With r2SCAN, we obtain for a P substitutional in a sheet of carbon (dopant: P, 1.39%) (remark: doubtful) a work function of 4.21 eV.

Calculations on the (101̄0) surface plane of PdNi (space group R3̄m, no. 166) (3.9 Å thick) with PBE yield a surface energy of 1.66 J/m2.

Calculations on a sheet of skippenite (Bi2Se2Te) (space group R-3m) (2 layers) with LDA yield a calculated band gap of 0.60 eV. Experimentally, bulk Bi2Se2Te (alloy, R-3m) has a band gap of 0.25 eV (ARPES at 10-80 K).

With LDA, we obtain for ordered InP₀.₅Sb₀.₅ (space group R3m, no. 160) a lowest optical phonon at the zone centre (negative if imaginary) of 39.80 cm⁻¹.

Calculations on a slab cut parallel to the (010) plane of platinum monosilicide (~7 Å thick) with PBEsol yield a work function of 4.95 eV.

With HSE06@PBE, we obtain for MgZn2O3 (space group P3m1) a calculated widest gap near the Fermi level of 2.981 eV and a calculated gap between filled and empty levels of 2.981 eV. As measured, MgZn2O3 (alloy, P63mc) has a band gap of 3.99 eV (film, optical transmission).

Calculations on a two-dimensional crystal of SiH (space group P3̄m1, no. 164) (5L) with rev-vdW-DF2 yield an ionization energy of 5.33 eV.

With WC, we obtain for Sc₃Cd (space group P6₃/mmc, no. 194) a density of states within about 0.2 eV of the Fermi level of 1.497 states/eV per atom.

With PBE, we obtain for CuAlTi₂O₆ (space group R3, no. 146) a shear modulus (Hill average) of 74.82 GPa, a Young's modulus (Hill average) of 197.9 GPa, an elastic constant C11 of 326.1 GPa, an elastic constant C12 of 170.8 GPa, an elastic constant C13 of 105.2 GPa and an elastic constant C33 of 280.8 GPa.

With PBEsol, we obtain for the (101̄0) surface plane of zirconium(III) nitride (space group P6₃/mmc, no. 194) (8.2 Å thick) a work function of 3.97 eV. When ZrN (Fm-3m) is measured, the work function is 3.9 eV.

With PBEsol, we obtain for a Si substitutional on Sb (next to 3 B and 1 Ga) in GaBSb₂ (space group R3m, no. 160) (1 in every 14 substituted) a density of states within about 0.4 eV of the Fermi level of 0.112 states/eV per atom.

Calculations on a Nb substitutional on W in TaWSi₄ (space group C2/m, no. 12) (dopant: Nb, 25%) with SCAN yield a density of states within about 0.4 eV of the Fermi level of 0.242 states/eV per atom.

Calculations on YGaO₃ (space group R3̄c, no. 167) with BLYP yield a volume of 11.9 Å³/atom.

Calculations on Zr₂CN (space group R3̄m, no. 166) with optB88-vdW yield a density of states within about 0.4 eV of the Fermi level of 0.254 states/eV per atom.

Calculations on N substituting for O (site 1 of 2) in Li2ZrWO6 (space group R3) (16.7% N) with r2SCAN yield a net spin moment of the cell of 1 μB and a largest spin moment on one atom of 0.284 μB.

With LDA, we obtain for the (112̄0) surface plane of In₃P₂As (space group P3m1, no. 156) (8.4 Å thick) a calculated smallest direct gap of 1.056 eV.

Calculations on ordered Hf₀.₂Zr₀.₈N (space group C2/m, no. 12) with r2SCAN yield a density of states within about 0.4 eV of the Fermi level of 0.327 states/eV per atom.

Calculations on CuAu (space group C2/m, no. 12) with PBE+D3(BJ) (remark: doubtful: it includes the strain energy of another functional's geometry) yield an energy of formation of 0.01 eV/atom. Experimentally, CuAu (phase not stated) has a formation enthalpy of -4.46 kcal/mol (298.15 K).

Calculations on a neutral vacant W site (next to 6 Se) in WMoS₂Se₂ (space group P3m1, no. 156) (36-atom host supercell, chemical potentials taken from the elemental phases) with PET-OMat-S (machine-learned potential) (remark: doubtful: it includes the strain energy of another functional's geometry) yield a defect formation energy of 3.98 eV.

With PBEsol, we obtain for the (112̄0) surface plane of Cd₂AsCl (space group R3m, no. 160) (4.4 Å thick) an electron affinity of 3.73 eV.

Calculations on L12 Fe3Pd (space group Pm-3m) with vdW-DF yield a net moment of 2.09 μB/atom.

With PBEsol, we obtain for the (101̄0) surface plane of wurtzite cadmium monosulfide (10.7 Å thick) an electron affinity of 4.50 eV. When CdS (P63mc) is measured, the electron affinity is 4.8 eV (single crystal, photoemission).

Calculations on the (0001) surface of Co2Ni (space group P-3m1) (12.0 Å film) with r2SCAN (remark: doubtful: it includes the strain energy of another functional's geometry) yield a surface energy of 2.47 J/m2.

With r2SCAN, we obtain for the (112̄0) surface plane of Pb₄SnS₂Te₃ (space group R3̄m, no. 166) (6.6 Å thick) (remark: doubtful) a work function of 4.19 eV.